Computed values

| Crystal | Space group | System | experiment | Theory | Remark | Result |
|---|---|---|---|---|---|---|
| Ga2Ru | P4/mmm | - | - | WC | - | average DOS within approximately ±0.2 eV of the Fermi level 0.487 states/eV per atom; mean carrier speed at the Fermi energy 4.765 10⁵ m/s |
| GaHf2N | R-3m | - | - | vdW-DF3-opt1 | - | average DOS within approximately ±0.2 eV of the Fermi level 0.363 states/eV per atom; mean carrier speed at the Fermi energy 5.093 10⁵ m/s |
| VMn2Si | P4/mmm | +3% biaxial strain in the (001) plane | - | DFT-LDA | - | average DOS within approximately ±0.2 eV of the Fermi level 0.880 states/eV per atom; mean carrier speed at the Fermi energy 2.375 10⁵ m/s; DOS spin polarization near EF -32.20 %; largest local magnetic moment (spin contribution) 0.434 μ_B |
| Ta2N | P-31m | +2.4% uniaxial strain along [1-100] | - | r2SCAN+SOC | - | average DOS within approximately ±0.2 eV of the Fermi level 0.343 states/eV per atom; E_strained − E_unstrained 8.369 meV per atom; applied uniaxial stress (σ > 0 for tension) 8.552 GPa |
| Ir2SiZr | Cmcm | (010)-plane biaxial strain: -2.25%, cell clamped out of plane | - | DFT (r2SCAN) | - | average DOS within approximately ±0.2 eV of the Fermi level 0.527 states/eV per atom; E_strained − E_unstrained 31.85 meV per atom; mean in-plane normal stress in the tension-positive convention -15.35 GPa |
| Bi2SnZn | Pmmn | - | - | DFT (PBEsol) | - | average DOS within approximately ±0.2 eV of the Fermi level 0.475 states/eV per atom |
| L12 FeNi3 | - | (111)-plane biaxial strain: +4.5%, cell clamped out of plane | unstrained FeNi3 (Pm-3m): ordered moment 2.75 μB (for Fe, neutron diffraction) | DFT (r2SCAN) | - | average DOS within approximately ±0.2 eV of the Fermi level 0.596 states/eV per atom; DOS spin polarization near EF -57.26 %; largest local magnetic moment (spin contribution) 3.285 μ_B; E_strained − E_unstrained 61.70 meV per atom; mean in-plane normal stress in the tension-positive convention 17.89 GPa |
| Sr2HfNiO6 | P4/mmm | -0.75% biaxial strain in the (110) plane | - | DFT-LDA | doubtful: the average over energy may be far from the value at the Fermi level itself, and can even change the other way | average DOS within approximately ±0.2 eV of the Fermi level 1.017 states/eV per atom |
| NbNi7 | Fm-3m | - | - | PBEsol+SOC | doubtful | average DOS within approximately ±0.2 eV of the Fermi level 1.357 states/eV per atom; largest local magnetic moment (spin contribution) 0.052 μ_B; maximum absolute site-resolved orbital moment m_orb 0.007 μ_B |
| MnMoSe4 | C2/m | lattice parameters set to CrMnSe4 values | - | SOGGA | - | average DOS within approximately ±0.2 eV of the Fermi level 0.682 states/eV per atom; DOS spin polarization near EF -14.94 %; largest local magnetic moment (spin contribution) 2.893 μ_B |
| Ga4HfTi2 | Immm | external pressure of 16 GPa | - | HISS | - | average DOS within approximately ±0.2 eV of the Fermi level 0.295 states/eV per atom |
| AlRu9 | P-6m2 | - | - | BLYP | - | average DOS within approximately ±0.2 eV of the Fermi level 0.798 states/eV per atom |
| CPb2 | Fm-3m | - | - | optB86b-vdW | - | average DOS within approximately ±0.2 eV of the Fermi level 0.141 states/eV per atom |
| Ir8Nb | I4/mmm | - | - | BEEF-vdW | - | average DOS within approximately ±0.2 eV of the Fermi level 0.890 states/eV per atom |
| Ag5HfMg4 | P4/mmm | - | - | TM | - | average DOS within approximately ±0.2 eV of the Fermi level 0.483 states/eV per atom |
| Cr2Te3 | R-3 | - | Cr2Te3 (P-31c): ordered moment 2.78 μB (for Cr, the largest of three Cr sites, by neutron scattering, on a single crystal) | MS-B86bl | - | average DOS within approximately ±0.2 eV of the Fermi level 0.218 states/eV per atom; DOS spin polarization near EF 80.30 %; largest local magnetic moment (spin contribution) 3.220 μ_B |
| GaNi5P | P4/mmm | - | - | AM05 | - | average DOS within approximately ±0.2 eV of the Fermi level 0.183 states/eV per atom |
| Ti3Sb4 | I4/mmm | - | - | vdW-DF2 | - | average DOS within approximately ±0.2 eV of the Fermi level 0.728 states/eV per atom |
| Fe7Sn | I4/mmm | - | - | PBEsol+SOC | - | average DOS within approximately ±0.2 eV of the Fermi level 0.779 states/eV per atom; largest local magnetic moment (spin contribution) 2.497 μ_B; maximum absolute site-resolved orbital moment m_orb 0.068 μ_B |
| As2Ga3InN2 | Cmm2 | - | - | hybrid DFT (HSE06) | - | average DOS within approximately ±0.2 eV of the Fermi level 0.097 states/eV per atom |
| Pt2SSe5Sn | P3m1 | (0001)-plane biaxial strain: +3%, cell clamped out of plane | - | rev-vdW-DF2 | - | average DOS within approximately ±0.2 eV of the Fermi level 0.177 states/eV per atom; E_strained − E_unstrained 22.24 meV per atom; mean in-plane normal stress in the tension-positive convention 5.126 GPa |
| C2Cd2TaTi3 | P3m1 | - | - | HISS+SOC | - | average DOS within approximately ±0.2 eV of the Fermi level 0.391 states/eV per atom |
| AlSbSe4 | C2/m | - | - | r2SCAN+rVV10 | - | average DOS within approximately ±0.2 eV of the Fermi level 0.363 states/eV per atom |
| MoNbTe4 | - | ultrathin sheet | - | DFT (r2SCAN) | - | average DOS within approximately ±0.2 eV of the Fermi level 0.642 states/eV per atom |
| MAX-phase GaNTi2 | - | [1-100] axis strained uniaxially by -0.8% | - | DFT (r2SCAN) | - | average DOS within approximately ±0.2 eV of the Fermi level 0.396 states/eV per atom; E_strained − E_unstrained 0.746 meV per atom; applied uniaxial stress (σ > 0 for tension) -2.370 GPa |
| Co3Ta | P63/mmc | - | - | DFT (PBEsol) | - | average DOS within approximately ±0.2 eV of the Fermi level 0.925 states/eV per atom; GH 138.3 GPa; Young's modulus (Voigt–Reuss–Hill average) 355.6 GPa; C11 464.7 GPa; C12 197.2 GPa; C13 161.0 GPa |
| AgHgLa2 | Fm-3m | - | - | optB86b-vdW | doubtful | average DOS within approximately ±0.2 eV of the Fermi level 1.172 states/eV per atom |
| MnIr2Al3 | P4/mmm | -1.2% biaxial strain in the (110) plane | - | rMS-RPBEl | - | average DOS within approximately ±0.2 eV of the Fermi level 0.323 states/eV per atom; DOS spin polarization near EF -68.70 %; largest local magnetic moment (spin contribution) 1.627 μ_B |
| Co2GeRu2Si | P4mm | lattice parameters set to Co2Ni2GeSi values | - | rev-vdW-DF2+SOC | - | average DOS within approximately ±0.2 eV of the Fermi level 1.208 states/eV per atom |
| Cr3Ga4Mn | P4/mmm | - | - | DFT (r2SCAN) | - | average DOS within approximately ±0.2 eV of the Fermi level 0.407 states/eV per atom; DOS spin polarization near EF -39.89 %; largest local magnetic moment (spin contribution) 2.785 μ_B |
| Au5Sn | R32 | (11-20)-plane biaxial strain: -4.5%, cell clamped out of plane | - | DFT (r2SCAN) | - | average DOS within approximately ±0.2 eV of the Fermi level 0.254 states/eV per atom; mean in-plane normal stress in the tension-positive convention -17.23 GPa |
| TaCu3 | P63/mmc | - | - | DFT-LDA | - | average DOS within approximately ±0.2 eV of the Fermi level 0.812 states/eV per atom |